First-principles data

| Compound | Space group | System | observed | Theory | Result |
|---|---|---|---|---|---|
| ordered In0.5Al0.5N | P3m1 | at 10 GPa | - | PBEsol | volume change -5.380 % |
| TaSbO5 | P1 | P1 order with 67% unlike pairs | - | PBEsol | volume per atom 13.8 Å³ per atom |
| ZnCd2Se3 | I-4m2 | - | ZnCd2Se3 (alloy, P63mc): band gap = 1.99 eV (295 K, photoluminescence) | PBE | theoretical direct band gap 0.603 eV |
| HfGe2SiO8 | Imm2 | at 4 GPa | - | PBE | conduction-band effective mass 0.31 m_0 |